tetragonal FeIr4Al3 (P4/mmm)
functional: DFT (LDA)
formation energy per atom: -0.7 eV/atom

triclinic CuS2C2O6Cl6 (P-1)
functional: DFT (LDA)
remark: doubtful
formation energy per atom: -0.8 eV/atom

monoclinic Zr3VN (C2/m)
functional: mBEEF
remark: doubtful: it includes the strain energy of another functional's geometry
formation energy per atom: -0.6 eV/atom

monoclinic LaSiO (C2/m)
functional: DFT-PBEsol
formation energy per atom: -2.2 eV/atom

tetragonal HfFe2In (P4/mmm)
functional: hybrid DFT (HSE06)
remark: doubtful: it includes the strain energy of another functional's geometry
formation energy per atom: 0.2 eV/atom

tetragonal CeAu6Si2 (P4/mmm)
functional: hybrid DFT (HSE06)
remark: doubtful: the run may have ended in a false, metastable or unconverged electronic or spin state
formation energy per atom: -0.4 eV/atom

orthorhombic WNb2O6 (C222)
functional: hybrid DFT (HSE06)
remark: doubtful: it includes the strain energy of another functional's geometry
formation energy per atom: -1.9 eV/atom

trigonal Nb10Si7 (P-31m)
functional: hybrid DFT (HSE06)
formation energy per atom: -0.7 eV/atom

orthorhombic Hf2N2BrI (Pmm2)
functional: rev-vdW-DF2
formation energy per atom: -1.8 eV/atom

tetragonal Ti4Mn3Fe (I4/mmm), ordered I4/mmm structure with 42% unlike-atom pairs
functional: SCAN
remark: doubtful: it includes the strain energy of another functional's geometry
formation energy per atom: -0.2 eV/atom

tetragonal KNaTlPO4 (I-4)
functional: MACE-MPA-0 (machine-learned potential)
formation energy per atom: -2.1 eV/atom

rhombohedral ordered Cd0.2Zn0.8Te (R-3m)
functional: DFT-PBEsol
formation energy per atom: -0.2 eV/atom

triclinic InScBrI3 (P1)
functional: rVV10
remark: doubtful: it relaxed to a cell whose proportions differ from the given one's by over 8%
formation energy per atom: -1.3 eV/atom

cubic LiTiIrSn (F-43m)
functional: RPA@r²SCAN
remark: doubtful: it includes the strain energy of another functional's geometry
formation energy per atom: -0.7 eV/atom

RhAgF6 (R-3)
functional: RPA@r²SCAN
formation energy per atom: -1.3 eV/atom

tetragonal Sc2Bi2TeSe (P4mm)
functional: DFT-PBEsol
formation energy per atom: -0.8 eV/atom

tetragonal HfTiAu2Cu2In2 (I-4)
functional: BEEF-vdW
formation energy per atom: -0.1 eV/atom

monoclinic Mg2Pb4I11Br (Pm)
functional: r²SCAN+rVV10
formation energy per atom: -1.2 eV/atom

triclinic Pt7Co4 (P-1)
functional: DFT (LDA)
remark: doubtful: it includes the strain energy of another functional's geometry
formation energy per atom: 0.0 eV/atom

Mo4TiSe8Te2 (P3m1)
functional: LAK
remark: doubtful: it includes the strain energy of another functional's geometry
formation energy per atom: -0.5 eV/atom

L10 AuCu (P4/mmm)
functional: SevenNet-l3i5 (machine-learned potential)
formation energy per atom: 0.0 eV/atom
experimental value: formation enthalpy -18 kJ/mol (at 320 K, by liquid tin solution calorimetry)

trigonal TaWN2 (P-3m1)
functional: MACE-MPA-0 (machine-learned potential)
formation energy per atom: -0.6 eV/atom

trigonal Sn2PtS6 (P-3m1)
functional: revTPSS
remark: doubtful: it includes the strain energy of another functional's geometry
formation energy per atom: -0.4 eV/atom

monoclinic NbSn2S6 (C2/m)
functional: r²SCAN+rVV10
remark: doubtful: it includes the strain energy of another functional's geometry
formation energy per atom: -0.7 eV/atom